DFT results

HfRuGe (Pnma)
functional: DFT-r2SCAN
formation energy: -0.8 eV per atom

TaTiCo<sub>6</sub> (I4mm), (1+1) SL
functional: vdW-DF-C09
net magnetic moment μ: 0.2 μB/atom

YCu<sub>3</sub>AsP (P-3m1), (2+2) SL
functional: SCAN+rVV10
electronic DOS in a window of about ±0.4 eV centered on the Fermi energy: 0.096 states/eV per atom

rock-salt InSe (Fm-3m)
functional: DFT-r2SCAN
lattice parameter a: 5.861 Å
crystal density: 6.392 g cm⁻³
average nearest-neighbour interatomic distance: 2.931 Å
average distance from Se to its 6 nearest neighbors: 2.931 Å
measured: InSe (phase not stated): density = 5.55 g/cm³

Ti<sub>2</sub>Co<sub>2</sub>SiGe (P2<sub>1</sub>/m), (2+2) SL
functional: PET-OMat-S (machine-learned potential)
formation energy: -0.7 eV per atom

B1 PbSe
functional: DFT-PBEsol
V/N: 28 Å3/atom
measured: volume = 28.67 Å³/atom (298 K, diffraction)

ZrRu<sub>2</sub>Ge<sub>2</sub> (I4/mmm)
functional: rMS-RPBEl
electronic DOS in a window of about ±0.4 eV centered on the Fermi energy: 0.434 states/eV per atom

LaYMnRh<sub>2</sub> (Pmmm), (1+1) SL
functional: DFT-r2SCAN
computed electronic band gap: 0.0 eV

NdPt<sub>2</sub>Si<sub>2</sub> (I4/mmm)
functional: PBEsol+SOC
electronic DOS in a window of about ±0.4 eV centered on the Fermi energy: 1.675 states/eV per atom
largest atomic spin magnetic moment: 2.959 μ_B
magnitude of the largest atomic orbital magnetic moment: 2.190 μ_B

MoNi3 (P4/mmm)
functional: OFR2
remark: doubtful
net magnetic moment μ: 0.2 μB/atom

delafossite AgInO<sub>2</sub> (R-3m)
functional: DFT-HSE06
computed electronic band gap: 1.6 eV
measured: band gap = 2.05 eV (3-layer polytype, powder, diffuse reflectance)

CaMgCu<sub>2</sub> (P4/mmm)
functional: PET-OMat-S (machine-learned potential)
V/N: 19 Å3/atom

LuVCo<sub>4</sub> (F-43m)
functional: MACE-MPA-0 (machine-learned potential)
V/N: 14 Å3/atom

tetragonal MoB
functional: DFT-r2SCAN
V/N: 10 Å3/atom
measured: volume = 10.23 Å³/atom (diffraction)

Zr<sub>6</sub>Si<sub>2</sub>BC (Amm2), (2+2) SL
functional: DFT-PBEsol
computed electronic band gap: 0.0 eV

Y2C3N6 (C2/m)
functional: PET-OMAD-S (machine-learned potential)
formation energy: -0.9 eV per atom